| Compound | Symmetry | System | Method | Remark | Result | observed |
|---|---|---|---|---|---|---|
| MnCaAsH | P4/nmm, tetragonal | - | GGA-PBEsol | - | magnetic moment per atom 0.41 μ_B/atom | - |
| InRuMg | Amm2, orthorhombic | - | GGA-PBEsol | - | formation energy per atom -0.03 eV/atom | - |
| BeP₂ | P2₁/c, monoclinic | under biaxial strain of +0.5% in the (010) plane | r2SCAN meta-GGA | - | cell volume per atom 16.4 Å^3/atom | - |
| ZnLa₂Sb₄ | P4̄m2, tetragonal | - | r2SCAN meta-GGA | - | N(E) within ~0.2 eV of EF 0.342 states/eV per atom | - |
| PbTi₄Sb | P6̄m2, hexagonal | - | GGA-PBEsol | - | formation energy per atom -0.28 eV/atom | - |
| LiS | P6₃/mmc, hexagonal | - | RPA@r2SCAN | - | formation energy per atom -1.18 eV/atom | - |
| SiO₂ | P2₁/c, monoclinic | under biaxial strain of -2.25% in the (100) plane | r2SCAN meta-GGA | - | lowest zone-center optical phonon frequency (negative if imaginary) 27.51 cm⁻¹ | - |
| AlWMo₄ | C2/m, monoclinic | under biaxial strain of +2% in the (001) plane | SevenNet-l3i5 (machine-learned potential) | - | cell volume per atom 16.0 Å^3/atom | - |
| Ni₃CoNb₄Ge₄ | I4̄2m, tetragonal | - | GGA-PBEsol | - | formation energy per atom -0.50 eV/atom | - |
| MoZrSnSe₆ | P3m1, trigonal | - | rVV10 | - | N(E) within ~0.2 eV of EF 0.300 states/eV per atom | - |
| Au5Sn | C2/m | - | r2SCAN meta-GGA | - | cell volume per atom 18.5 Å^3/atom | Au5Sn (R32): volume = 17.88 Å³/atom (diffraction) |
| Nb4Ga3 | I4/mmm | - | PET-OMat-S (machine-learned potential) | - | bulk elastic modulus 135 GPa | - |
| MgAl2Te4 | Ama2 | on the lattice of MgGa2Te4 | MACE-MPA-0 (machine-learned potential) | - | Voigt–Reuss–Hill shear modulus 13.86 GPa; VRH-averaged elastic modulus E 35.98 GPa; Poisson's ratio (Voigt–Reuss–Hill average) 0.298; longitudinal wave velocity of the polycrystalline aggregate 3.403 km/s; polycrystalline shear wave velocity 1.826 km/s; elastic Debye temperature θD 188.1 K | - |
| Cu2Bi2ZrO4Se2 | I4/mmm | - | r2SCAN+rVV10 | - | hole conductivity effective mass (directional harmonic mean) 0.664 m_e | - |
| Mn₃Si | Pm3̄n, cubic | - | OFR2 | - | spin polarisation near the Fermi level 43.76 %; max. atomic spin moment ms 0.785 Bohr magnetons | Mn3Si (Heusler type, Fm-3m): ordered moment = 2 μB (for Mn, Mn I site, approximate) |
| LiRu₅Hf₄ | P4/mmm, tetragonal | - | MACE-MPA-0 (machine-learned potential) | - | cell volume per atom 16.3 Å^3/atom | - |
| Ga₄V₅ | I4/mmm, tetragonal | - | r2SCAN meta-GGA | - | density ρ 7.041 g/cm3; mean nearest-neighbour distance 2.582 Å; unit-cell edge length a 8.587 Å; c 3.413 Å; average Ga-site bond length (14 nearest neighbors) 2.845 Å | - |
| Ta₃Ti | Fm3̄m, cubic | - | GGA-PBEsol | - | N(E) within ~0.2 eV of EF 1.707 states/eV per atom; average band velocity magnitude at EF 4.271 10⁵ m/s | - |
| TaNa₃F₈ | C2/c, monoclinic | - | r2SCAN meta-GGA | - | cell volume per atom 12.1 Å^3/atom | volume = 12.42 Å³/atom (diffraction) |
| Cd3HgSe4 | Pmm2 | - | HSE06 hybrid DFT | - | cell volume per atom 29.2 Å^3/atom | - |
| ordered In₀.₇₅Ga₀.₂₅Te | - | atomically thin sheet, uniaxial ε = +1.5% along the shortest lattice translation | rSCAN | - | E_vac − E_VBM 5.66 eV | - |
| V₂Se₃SH₂ | Pm, monoclinic | - | rev-vdW-DF2 | - | cell volume per atom 14.6 Å^3/atom | - |
| HfPtSnS6 | Cm | - | rev-vdW-DF2 | doubtful | me* 1.19 m_e | - |
| Ga₄InPSb₄ | I4̄, tetragonal | - | r2SCAN meta-GGA | - | calculated band gap 0.52 eV | - |
| AgCsO₂ | Cmcm, orthorhombic | - | r2SCAN meta-GGA | - | cell volume per atom 24.2 Å^3/atom | - |
| C18Br6 | Fdd2 | at 3 GPa | HSE06+D3(BJ) | - | cell volume per atom 16.4 Å^3/atom | C18Br6 (Fdd2) at ambient pressure: volume = 19.28 Å³/atom (150 K, diffraction) |
| BaSnF6 | Fm-3m | -0.8% biaxial strain in the (111) plane | r2SCAN meta-GGA | - | strain energy per atom 0.278 meV atom⁻¹; mean in-plane normal stress in the tension-positive convention -0.158 GPa | - |
| CoMgGe | P4/nmm, tetragonal | - | vdW-DF2 | - | bulk elastic modulus 80 GPa | - |
| Ir2CoPt | P4mm | spins up-down-up-down | WC | - | N(E) within ~0.4 eV of EF 1.383 states/eV per atom; max. atomic spin moment ms 0.791 Bohr magnetons | - |
| CrCsTe₂ | R3m, rhombohedral | - | MN15 | - | max. atomic spin moment ms 3.719 Bohr magnetons | - |
| RhSrBaGe | R3m, rhombohedral | under biaxial strain of -2% in the (0001) plane | optB88-vdW | - | N(E) within ~0.2 eV of EF 0.986 states/eV per atom | - |
| RhNiF₆ | P312, trigonal | - | GGA-PBEsol | - | calculated band gap 0.00 eV | - |